Computed values

Within DFT-LDA, GaB5N4P2 (space group #38) is found to have a ΔHf of -0.4 eV per atom.
delta-Sb2Te was studied in r2SCAN+rVV10 (remark: doubtful), where its average DOS within approximately ±0.2 eV of the Fermi level equals 0.091 states/eV per atom.
Hf4Zr4C3N5 (space group #8) was studied in PET-MAD-S 1.6 (machine-learned potential), where its ΔHf equals -1.7 eV per atom.
When unstrained ZrO2 (phase not stated) is measured, the electronic permittivity is 4.8 (refractive index squared) and the refractive index is 2.2 (mean index). anatase-type zirconium oxide ((110) plane strained biaxially by -2%) was studied in GGA-PBEsol, where its lowest optical-branch frequency at the BZ center (negative for an imaginary mode) equals 102.7 cm-1, its mean clamped-ion dielectric constant equals 4.491 and its static refractive index n(0) averaged over directions equals 2.119.
Experimentally, PbF2 (Fm-3m) has a highest zone-centre phonon of 257 cm⁻¹ (300 K, Raman scattering). Within GGA-PBE, fluorite-type lead difluoride (remark: without LO-TO splitting) is found to have a highest-frequency Γ mode without LO–TO splitting of 237 cm-1.
cubic perovskite BiAlO3 (space group Pm-3m) (started as Pm-3m) was studied in GGA-PBEsol, where its computed band gap equals 1.5 eV.
Experimentally, HfSiO4 (I41/amd) has a volume of 10.73 Å³/atom (diffraction). Within GGA-PBE, hafnium orthosilicate (HfSiO4) (space group #26) is found to have a volume of 17 Å3/atom.
HfZr2O6 (space group P-3m1) was studied in GGA-PBEsol, where its volume equals 11 Å3/atom.